First-principles data

We ran r2SCAN+rVV10 on AlSiCN (P3m1, No. 156) and found that its formation energy is -0.50 eV atom⁻¹.
We ran r²SCAN on CaZnGa (P-6m2, No. 187) and found that its mass per unit volume is 4.59 g/cm³, its energy above the convex hull of competing phases is 17 meV atom⁻¹, its E<sub>coh</sub> is 2.60 eV atom⁻¹ and its total density of states (TDOS) at E<sub>F</sub> is 0.38 per eV per atom.
When KNa<sub>5</sub>Te<sub>2</sub>F<sub>2</sub> (P4/mmm, No. 123) is calculated with r²SCAN, the optical dielectric constant is 3.66, the lowest optical phonon frequency is 53 cm^-1, the highest Γ-point phonon frequency including LO–TO splitting is 339 cm^-1 and the in-phase vibration frequency of Na and its periodic replicas is 158 cm^-1.
When CrSeI (P4<sub>2</sub>/mmc, No. 131) is calculated with r2SCAN, averaged at 300 K, the average hole effective mass is 0.29 m0.
We ran PBEsol, for one domain at 0 K on NaDyTi<sub>2</sub>O<sub>6</sub> (R3, No. 146) and found that its absolute value of the piezoelectric charge constant d<sub>33</sub> along the c axis is 22.4 pC/N.
When Na<sub>4</sub>Cu<sub>2</sub>OTe<sub>2</sub> (I4/mmm, No. 139) is calculated with r²SCAN, the formation energy is -0.62 eV atom⁻¹.
We ran r²SCAN on K<sub>3</sub>AgSe<sub>2</sub> (R-3c, No. 167) and found that its optical dielectric constant is 3.51.
When InSCl (P2<sub>1</sub>/m, No. 11) is calculated with vdW-DF3-opt2, the magnetic moment per atom is 0.00 μ_B/atom.
We ran r²SCAN on Ru2P (Pnma) and found that its cell volume per atom is 13.1 Å3/atom. As measured, it has a volume of 13.09 Å³/atom (diffraction).
We ran r²SCAN on Zr<sub>2</sub>N (P4<sub>2</sub>/mnm, No. 136) and found that its mass per unit volume is 6.74 g/cm³, its energy above the convex hull of competing phases is -35 meV atom⁻¹, its E<sub>coh</sub> is 6.76 eV atom⁻¹ and its total density of states (TDOS) at E<sub>F</sub> is 0.43 per eV per atom.
We ran PBE on Li<sub>2</sub>IrAs (F-43m, No. 216) and found that its cell volume per atom is 13.3 Å3/atom.
We ran r²SCAN on CaTl<sub>5</sub>O<sub>2</sub> (R-3m, No. 166) and found that its theoretical band-gap energy is 0.00 eV.
We ran PBE on Sr3Au2Te2 (R-3m) and found that its formation energy is -1.30 eV atom⁻¹.
When Si<sub>8</sub>BAs (P1, No. 1) (compare: mixture) is calculated with RPBE, the E<sub>g</sub> (RPBE) is 0.45 eV.
When BaLaPd2P2 (P21) is calculated with r²SCAN, the magnetic moment per atom is 0.00 μ_B/atom.
When AuSiAs (Pca2<sub>1</sub>, No. 29) is calculated with r²SCAN, the cell volume per atom is 21.2 Å3/atom.
When RbNaTe (Pnma) is calculated with HSE06+D3, the cell volume per atom is 33.1 Å3/atom.
When epsilon-FeO(OH) is calculated with r2SCAN+U, the mass per unit volume is 4.43 g/cm³ and the energy above the convex hull of competing phases is 6 meV atom⁻¹. Experimentally, FeO(OH) (goethite (α), Pnma) has a density of 4.3 g/cm³ (natural mineral).
We ran HSE06 on ZnSnSb<sub>2</sub> (I-42d, No. 122) and found that its magnetic moment per atom is 0.00 μ_B/atom.
We ran r2SCAN+rVV10 on In<sub>3</sub>SbTe<sub>2</sub> (P-3m1, No. 164) and found that its magnetic moment per atom is 0.00 μ_B/atom.
When BaCrTe2 (Cmcm) (transition: Néel) is calculated with r2SCAN linear response, mean field, the linear-response MFA antiferromagnetic transition temperature T_N is 504 K.
When ScF<sub>3</sub> (Pnma, No. 62) is calculated with HSE06, the theoretical E<sub>g</sub>^dir is 8.38 eV.
When tetragonal KN<sub>3</sub> (I4/mcm, No. 140) (temperature: 300, bands: hse06, carriers: holes, doping: 19) is calculated with AMSET (r2SCAN's bands fitted to HSE06's, with spin-orbit coupling), the AMSET hole drift mobility at T = 300 K is 2 cm² V⁻¹ s⁻¹, the AMSET hole mobility along the second-best axis at 300 K is 2 cm² V⁻¹ s⁻¹, the POP share of the total hole scattering rate at 300 K (pure crystal) is 99 %, the polar optical phonon scattering rate of holes in the pure crystal at 300 K is 587.7 per ps, the hole mobility at p = 10¹⁹ cm⁻³ and 300 K (AMSET) is 2 cm² V⁻¹ s⁻¹ and the AMSET electrical conductivity at 300 K for a hole concentration of 10¹⁹ cm⁻³ is 4 S/cm.
We ran r²SCAN on BiZn2VO6 (P-1) and found that its highest zone-centre vibrational wavenumber excluding the longitudinal-optical (LO) shift is 877 cm^-1, its position of the strongest Raman peak between 700 and 1400 cm⁻¹ is 867 cm^-1, its scattering efficiency S of the strongest band at Raman shifts from 700 to 1400 cm⁻¹ is 679.0 10⁻⁹ per cm and steradian, its Raman efficiency summed over all non-longitudinal modes between 700 and 1400 cm⁻¹ is 718.3 10⁻⁹ per cm and steradian and its integrated intensity of the strongest Raman peak between 700 and 1400 cm⁻¹ relative to the whole spectrum is 26 %.